α-C2H2O4: calculated and measured properties

### Formation energy
| source | value | notes |
|---|---|---|
| lab | -829 kJ/mol, or -1.074 eV/atom | formation enthalpy, powder, 298.15 K, solution calorimetry |
| r2SCAN+rVV10 | -1.084 eV/atom | calculated |